First-principles data

DFT-r2SCAN predicts that tetragonal LuOs2Al2B (lutetium osmium aluminum boride) (space group P4/mmm) has a C33 of 289.6 GPa, a C44 of 61.79 GPa, a ν_VRH of 0.261, an aggregate compressional wave velocity VP of 5.290 km/s, an aggregate shear-wave velocity VS of 3.008 km/s and a Debye temperature (elastic) of 398.2 K. Experimentally, CdS (P63mc) has a formation enthalpy of -161.9 kJ/mol (single crystal, 298 K). r²SCAN+rVV10 predicts that trigonal CdS (cadmium sulfide) (space group P3_221) (remark: doubtful) has a heat of formation of -0.80 eV per atom. SevenNet-l3i5 (machine-learned potential) predicts that cubic Sr3GaO (strontium gallium oxide) (space group Pm-3m) (remark: without LO-TO splitting) has a highest optical phonon frequency at Γ of 237 cm^-1. vdW-DF3-opt1 predicts that orthorhombic H5 I2 N1 (space group Imm2) has a heat of formation of -0.47 eV per atom. PET-OMAD-S (machine-learned potential) predicts that orthorhombic La-Cu-Ni compound La6Cu3Ni (space group Amm2) (-0.5% strain applied along the [010] axis) has an E(ε) − E(0) of 0.075 meV atom⁻¹ and a uniaxial stress (tension positive) of -0.208 GPa. DFT-r2SCAN predicts that tetragonal Ba-Y-Li-Ag compound Ba2Y2LiAg3 (space group I4mm) (-1% strain applied along the [001] axis) has a frequency of the lowest Γ-point optical mode (negative values denote imaginary frequencies) of 46.12 cm^-1. evGW0@r²SCAN predicts that tetragonal Ba2BeN2 (barium beryllium nitride) (space group I4/mmm) (+0.75% strain applied along the [100] axis) has a calculated band-gap energy of 1.59 eV. DFT-HSE06 gives rhombohedral Ba3 O1 S4 Si1 (space group R3m) (at the lattice parameters of Ba3GeS4O) (remark: without LO-TO splitting) a highest optical phonon frequency at Γ of 892 cm^-1. TM gives hexagonal Al2InP3 (aluminum indium phosphide) (space group P6_322) (-1.2% isotropic strain within the (10-10) plane) a density of states within about 0.4 eV of the Fermi energy of 0.280 states/eV per atom, an E(ε) − E(0) of 2.254 meV atom⁻¹ and a mean in-plane normal stress in the tension-positive convention of -1.909 GPa. DFT-PBEsol predicts that orthorhombic Sr-In compound Sr3In4 (space group Immm) (remark: doubtful: it relaxed to a cell whose proportions differ from the given one's by over 8%) has a bulk elastic modulus of 31 GPa. HSEsol gives rhombohedral In4 N1 P3 (space group R3m) (+3% biaxial (0001) strain at constant perpendicular cell length) a calculated band-gap energy of 0.00 eV. DFT-r2SCAN predicts that tetragonal C1 Mo2 N2 Ti1 (space group I4mm) has a heat of formation of -0.68 eV per atom. r²SCAN+SOC predicts that rhombohedral Sr-Rh-Zn compound Sr2Rh3Zn (space group R-3m) has a density of states within about 0.2 eV of the Fermi energy of 0.757 states/eV per atom. r²SCAN+SOC predicts that orthorhombic W-Cu compound WCu5 (space group Cmmm) has a density of states within about 0.2 eV of the Fermi energy of 0.633 states/eV per atom. DFT-r2SCAN predicts that NaRhS2 (space group P-3m1) has an electron effective mass of 0.40 m_e. Measurements on unstrained C2 Fe1 N2 S2 (C2/m) find an ordered moment of 4.95 μB (for Fe, 10 K, neutron powder diffraction). r²SCAN+rVV10 gives monoclinic C2 Fe1 N2 S2 (space group C2/m) (+0.75% strain applied along the [100] axis) (remark: not the ground state) a maximum local spin moment of 3.397 μB, an E(ε) − E(0) of 0.354 meV atom⁻¹ and a uniaxial stress (tension positive) of 0.937 GPa. DFT-PBEsol gives hexagonal Br1 Cl2 Rb1 (space group P6_3/mmc) an average volume per atom of 43.9 Å³ per atom. DFT-HSE06 predicts that SrPtP (space group P-6m2) (remark: without LO-TO splitting) has a highest optical phonon frequency at Γ of 312 cm^-1. WC gives monoclinic Ba3Mg2CdO6 (barium magnesium cadmium oxide) (space group C2) (remark: doubtful) a directional harmonic mean hole mass ⟨1/mh*⟩⁻¹ of 3.285 m_e. DFT-PBEsol gives Al2PSb (space group P-4m2) (+1% biaxial strain in the (110) plane) a calculated min. direct gap of 0.501 eV. SCAN+rVV10 gives Mg2HfZrCu4 (space group P4/mmm) (remark: doubtful: it includes the strain energy of another functional's geometry) a heat of formation of -0.23 eV per atom. DFT (LDA) predicts that LaNiIn2Si (space group Imm2) (remark: doubtful: it includes the strain energy of another functional's geometry) has a heat of formation of -0.39 eV per atom. SCAN+rVV10 gives triclinic ordered Hf0.5Ti0.5SSe (space group P1) an average volume per atom of 22.3 Å³ per atom. DFT-HSE06 gives WPt3 (space group Pm-3m) a frequency of the lowest Γ-point optical mode (negative values denote imaginary frequencies) of 96.55 cm^-1. HSE06+D3(BJ) gives rhombohedral Bi1 Si1 Te3 (space group R-3) (remark: without LO-TO splitting) a highest optical phonon frequency at Γ of 514 cm^-1. DFT (LDA) predicts that PdAu7 (space group Fm-3m) has an average volume per atom of 16.3 Å³ per atom. DFT-HSE06 predicts that CdHgS2 (space group R3m) has a calculated min. direct gap of 1.011 eV. BEEF-vdW gives ScBrI2 (space group Cm) (remark: doubtful) an electron effective mass of 3.22 m_e. DFT-r2SCAN predicts that MgCdSe2 (space group R3m) (-1.2% uniaxial strain along [0001]) has a calculated band-gap energy of 1.88 eV. DFT (LDA) predicts that monoclinic AlNbO4 (space group C2/m) (-2% biaxial strain in the (001) plane) has an average volume per atom of 11.2 Å³ per atom. DFT-HSE06 gives tetragonal Rh-Cu-Ni-Al compound Rh6CuNiAl4 (space group I4/mmm) (-1.5% isotropic strain within the (100) plane) a calculated band-gap energy of 0.00 eV. DFT-r2SCAN predicts that Ta3NbW2Ag2 (space group Pmm2) has an electron-phonon resistivity at 300 K of 36.3 μΩ-cm.